Simulation summary

Mn6Co7 (#166) was studied in v2-sregTM (remark: doubtful), where its electronic DOS in a window of about ±0.4 eV centered on the Fermi energy equals 1.135 states/eV per atom, its spin polarization near the Fermi level equals -15.55 % and its maximum site-projected spin moment equals 3.421 μ_B.
NiIn5 (#140) was studied in N12, where its electronic DOS in a window of about ±0.4 eV centered on the Fermi energy equals 0.374 states/eV per atom.
Within r²SCAN+rVV10, Hf2TaZrS8 (#156) is found to have an electronic DOS in a window of about ±0.4 eV centered on the Fermi energy of 0.235 states/eV per atom, a modulus of rigidity (Hill average) of 27.86 GPa, a VRH Young's modulus of 67.90 GPa, an elastic stiffness coefficient c11 of 151.6 GPa, an elastic stiffness coefficient c12 of 32.13 GPa and an elastic stiffness coefficient c13 of 8.82 GPa.
Within vdW-DF, Zn3Mn3Se2Te4 (#156) is found to have an electronic DOS in a window of about ±0.4 eV centered on the Fermi energy of 0.469 states/eV per atom, a spin polarization near the Fermi level of -78.80 % and a maximum site-projected spin moment of 4.643 μ_B.
dhcp cobalt (without spin polarization) was studied in PBEsol, where its electronic DOS in a window of about ±0.4 eV centered on the Fermi energy equals 2.303 states/eV per atom and its energy relative to the ferromagnetically initialized state equals 152.5 meV per Co atom.
Ni2Cu4Al7Sn (#6) was studied in PBEsol, where its electronic DOS in a window of about ±0.4 eV centered on the Fermi energy equals 0.302 states/eV per atom.
Within r²SCAN+SOC, Ta3NbRu2 (#12) is found to have an electronic DOS in a window of about ±0.4 eV centered on the Fermi energy of 0.760 states/eV per atom.
U2RhMg8 (#123) was studied in r2SCAN, where its electronic DOS in a window of about ±0.4 eV centered on the Fermi energy equals 0.995 states/eV per atom, its spin polarization near the Fermi level equals 33.80 % and its maximum site-projected spin moment equals 2.785 μ_B.
Mn3PtPdNi7 (#47) (at a pressure of 1.5 GPa) was studied in LDA+SOC, where its electronic DOS in a window of about ±0.4 eV centered on the Fermi energy equals 1.206 states/eV per atom, its maximum site-projected spin moment equals 3.057 μ_B and its highest atom-resolved orbital moment m_L in absolute value equals 0.032 μ_B.
Within r2SCAN, La2Fe2SiGe3 (#1) is found to have an electronic DOS in a window of about ±0.4 eV centered on the Fermi energy of 0.537 states/eV per atom and an E − E(Pm ordering) of 33.08 meV/atom.
FeRuZn6 (Cmcm) (+1.5% shear strain between [010] and [001]) was studied in HSE06, where its electronic DOS in a window of about ±0.4 eV centered on the Fermi energy equals 0.160 states/eV per atom and its maximum site-projected spin moment equals 2.761 μ_B.
Fe9Al8In4 (#1) was studied in r2SCAN, where its electronic DOS in a window of about ±0.4 eV centered on the Fermi energy equals 0.402 states/eV per atom, its spin polarization near the Fermi level equals -38.74 % and its maximum site-projected spin moment equals 2.604 μ_B.
Within r2SCAN, HfTiPd2Ni2Al2 (#31) (+2% biaxial (001) strain at constant perpendicular cell length) is found to have an electronic DOS in a window of about ±0.4 eV centered on the Fermi energy of 0.658 states/eV per atom, a strain energy of 12.13 meV/atom and an average in-plane stress (σ_xx + σ_yy)/2 (tensile > 0) of 6.694 GPa.
WCo2Cu (#139) (at a pressure of 5 GPa) was studied in vdW-DF2, where its electronic DOS in a window of about ±0.4 eV centered on the Fermi energy equals 0.621 states/eV per atom.
Ru3CuZn4 (#63) was studied in LDA, where its electronic DOS in a window of about ±0.4 eV centered on the Fermi energy equals 0.989 states/eV per atom.
Ni2Ga2S5 (#194) was studied in r²SCAN+rVV10, where its electronic DOS in a window of about ±0.4 eV centered on the Fermi energy equals 0.460 states/eV per atom.
Y2Ru2O7 (Fd-3m) (-1% biaxial strain in the (001) plane) was studied in PBEsol, where its electronic DOS in a window of about ±0.4 eV centered on the Fermi energy equals 0.694 states/eV per atom, its spin polarization near the Fermi level equals -12.46 % and its maximum site-projected spin moment equals 0.273 μ_B. Experimentally, unstrained Y2Ru2O7 (Fd-3m) has an ordered moment of 1.36 μB (for Ru, roughly, by neutron scattering).
Within PBEsol+D3(BJ), phosphorus (#205) (at a pressure of 6 GPa) (remark: doubtful) is found to have an electronic DOS in a window of about ±0.4 eV centered on the Fermi energy of 0.323 states/eV per atom.
Sc3Hf2TiIr6 (Cmmm) was studied in r2SCAN, where its electronic DOS in a window of about ±0.4 eV centered on the Fermi energy equals 0.548 states/eV per atom.
Mo2Re2S3Te5 (#156) (at a pressure of 1.5 GPa) was studied in r²SCAN+rVV10, where its electronic DOS in a window of about ±0.4 eV centered on the Fermi energy equals 0.372 states/eV per atom, its spin polarization near the Fermi level equals 24.15 % and its maximum site-projected spin moment equals 0.681 μ_B.
V15Fe (#65) (at a pressure of 16 GPa) was studied in PBEsol, where its electronic DOS in a window of about ±0.4 eV centered on the Fermi energy equals 1.313 states/eV per atom.
MgCdSc3Ag (I4/mmm) was studied in HSE06, where its electronic DOS in a window of about ±0.4 eV centered on the Fermi energy equals 0.588 states/eV per atom.
Within HSE06, NbCu2CoAl2 (#51) is found to have an electronic DOS in a window of about ±0.4 eV centered on the Fermi energy of 0.379 states/eV per atom.
Within SCAN+rVV10, Hf3TiC2O2 (#164) is found to have an electronic DOS in a window of about ±0.4 eV centered on the Fermi energy of 0.256 states/eV per atom.